SevenNet-0 (machine-learned potential) run on CdPbTe2 (I4/mcm, no. 140) (remark: without LO-TO splitting) finished: top zone-centre optical mode = 141 1/cm
PBE+D3(BJ) run on gamma-In2S3 (P-3m1, no. 164) (remark: without LO-TO splitting) finished: top zone-centre optical mode = 291 1/cm; vs measured: In2S3 (beta, I41/amd): highest zone-centre phonon 368 cm⁻¹ (300 K, Raman)
DFT (PBEsol) run on K4TiSe4 (P-43m) (remark: without LO-TO splitting) finished: top zone-centre optical mode = 335 1/cm
SevenNet-0 (machine-learned potential) run on RuV3 (Fm-3m, no. 225) (remark: without LO-TO splitting) finished: top zone-centre optical mode = 178 1/cm
PBE+D3(BJ) run on GaS (P-6m2, no. 187), (0001) plane strained biaxially by +3% (remark: without LO-TO splitting) finished: top zone-centre optical mode = 340 1/cm; vs measured: unstrained GaS (β, P63/mmc): highest zone-centre phonon 360.6 cm⁻¹ (single crystal, 298 K, A1g, highest Raman-active mode, Raman scattering)
Stillinger-Weber (force field) run on Hg6S5Te (P3m1, no. 156) (remark: without LO-TO splitting) finished: top zone-centre optical mode = 345 1/cm
MACE-MPA-0 (machine-learned potential) run on BaPd2P2 (I4/mmm), started as I4/mmm (remark: without LO-TO splitting) finished: top zone-centre optical mode = 289 1/cm
DFT (PBEsol) run on ordered Cd0.5Hg0.5S0.5Se0.5 (R3m, no. 160) (remark: without LO-TO splitting) finished: top zone-centre optical mode = 258 1/cm
AM05 run on VN (Fm-3m, no. 225), under 9 GPa (remark: without LO-TO splitting) finished: top zone-centre optical mode = 419 1/cm
PBE+D3 run on AlLaSi (I41md, no. 109), (001) plane strained biaxially by +2% (remark: without LO-TO splitting) finished: top zone-centre optical mode = 436 1/cm; vs measured: unstrained AlLaSi (body-centered tetragonal, LaPtGe-type, I41md): highest zone-centre phonon 422 cm⁻¹ (single crystal, 300 K, polarized Raman spectroscopy)
rigid-ion Morse (force field) run on ordered Sn0.5Ge0.5O2 (Cmmm, no. 65), +3% biaxial strain in (001), no Poisson relaxation (remark: without LO-TO splitting) finished: top zone-centre optical mode = 834 1/cm
SevenNet-l3i5 (machine-learned potential) run on chalcopyrite MgSiN2 (I-42d, no. 122) (remark: without LO-TO splitting) finished: top zone-centre optical mode = 840 1/cm; vs measured: MgSiN2 (wurtzite-derived orthorhombic, Pna21): highest zone-centre phonon 1026 cm⁻¹ (powder, Raman)